Computed values

ordered MoTe1.5S0.5 in Cm
functional: rev-vdW-DF2
cell length a: 28.35 Å
b: 3.439 Å
unit cell dimension c: 5.940 Å
ρ_calc: 7.100 g cm⁻³
mean nearest-neighbour distance: 2.572 Å
∠(a, c) of the conventional cell: 101.4 deg

antifluorite potassium selenide
functional: HSE06@PBE
calculated width of the largest electronic gap close to EF: 3.168 eV
calculated energy gap between occupied and unoccupied states: 3.168 eV

AgCu in P4/nmm, (110) surface, 7.9 Å film
functional: r²SCAN
mean nearest-neighbour distance: 2.523 Å
geometric slab thickness excluding atomic radii: 6.146 Å
shortest interatomic distance: 2.394 Å

rocksalt barium sulphide, (110) face, film thickness 11.2 Å
functional: PBE+D3(BJ)
remark: doubtful: it includes the strain energy of another functional's geometry
surface energy σ: 0.8 J m⁻²

β-silicon nitride in P63/m, C(N) (site 2 of 2), sublattice concentration 1/16
functional: GGA-PBE
net magnetic moment of the simulation cell (spin only): 0.999 μB
largest single-site spin moment (m_max): 0.359 μB

CdHg2Se6Zn3 in Cm, (010) face, film thickness 19.0 Å
functional: PBEsol+D3
remark: doubtful: it includes the strain energy of another functional's geometry
surface energy σ: 0.5 J m⁻²

GeNa6Se in P-6m2, V(Na)[0] (9-fold site), 24-atom host supercell, chemical potentials taken from the elemental phases
functional: PW91
remark: doubtful: it includes the strain energy of another functional's geometry
formation enthalpy: 0.7 eV

PtAu in R-3m
functional: GGA-PBE
average volume per atom: 17 Å³ per atom

GaIn6O12Sc in R3
functional: GGA-PBEsol
electron effective mass m*: 0.21 mₑ

cubic magnesium silicide, (110) face, film thickness 11.2 Å
functional: PET-OMat-S (machine-learned potential)
surface energy σ: 0.8 J m⁻²

Al4CdCuO8 in F-43m
functional: WC
remark: doubtful: it includes the strain energy of another functional's geometry
mixing enthalpy with respect to I41/amd CuAl2O4 and I41/amd CdAl2O4: 17.29 meV/atom

InN in F-43m, (110) surface, 3.6 Å film
functional: RPBE
electron affinity (EA): 4.1 eV
measured: InN (P63mc): electron affinity 5.8 eV (approximate value)

AsIn3NP in P3m1
functional: rSCAN
electronic DOS in a window of about ±0.4 eV centered on the Fermi energy: 0.094 states/eV per atom

AuGa in Pnma, (001) face, film thickness 6.3 Å
functional: rVV10
E_vac − EF: 4.2 eV

Ge2Sc2Te5 in P-3m1, neutral Ge-on-Te antisite (next to 3 Sc), 36-atom cell
functional: rev-vdW-DF2
mean outward NN displacement Δr around the defect: 0.102 Å
max. displacement of host atoms: 0.115 Å

B4C2La in Amm2, Cl(C), sublattice concentration 1/8
functional: MACE-MPA-0 (machine-learned potential)
substitution energy: 2.5 eV

AlInN4ScY in Pmm2
functional: GGA-PBEsol
remark: doubtful: the cell and its end members may not have kept one structure
mixing enthalpy with respect to Pmm2 YScIn2N4 and Pmm2 YScAl2N4: 20.33 meV/atom

zincblende cadmium sulphide, (110) face, film thickness 4.2 Å
functional: PBE0@PBE
ionization potential (IP): 7.0 eV
measured: CdS (phase not stated): ionisation energy 6.7 eV (single crystal, (110) face, 1x1 surface)

boron nitride in P-6m2, Si(B) (site 1 of 2), sublattice concentration 1/18
functional: rev-vdW-DF2
remark: doubtful
calculated width of the largest electronic gap close to EF: 1.805 eV
measured: undoped BN (P-6m2): optical gap 6.04 eV (deep-UV cryogenic micro-photoluminescence of the exciton)

Ge4Si2Ta3 in C2, (001) face, film thickness 6.7 Å
functional: GGA-PBEsol
mean nearest-neighbour distance: 2.624 Å
geometric slab thickness excluding atomic radii: 4.861 Å
shortest interatomic distance: 2.570 Å

theophrastite (H2NiO2), two-dimensional (2D) nanosheet, 2-layer
functional: r²SCAN
ionization potential (IP): 2.8 eV

ordered Hf0.75Zr0.25S1.25Se0.75 in Pm
functional: r2SCAN+D3(BJ)
reciprocal of the direction-averaged inverse hole effective mass: 0.319 mₑ

Al3InP2AsSb in Pmm2
functional: PET-OMat-S (machine-learned potential)
G_VRH: 34.22 GPa
Hill-averaged Young's modulus: 86.83 GPa
maximum phonon frequency at Γ (simulation cell): 389.3 cm-1
mixing enthalpy with respect to Pmm2 In4P2AsSb and Pmm2 Al4P2AsSb: 6.611 meV/atom
VRH Poisson's ratio: 0.269
empirically estimated Vickers hardness: 5.167 GPa

thallium(I) iodide in I4/mmm, V(I)[0], (001)-oriented, in-plane biaxial strain of +1%, supercell size 32 atoms
functional: GGA-PBE
remark: doubtful
calculated width of the largest electronic gap close to EF: 1.799 eV
measured: undoped TlI (Cmcm): band gap 2.8 eV